Benchmark for C12H14CoN4O6 (P-1)

Volume
- calculated, r²SCAN+rVV10: 9.13 Å³/atom
- lab: 9.91 Å³/atom (298 K, diffraction)
- lab: 9.93 Å³/atom (273 K, diffraction)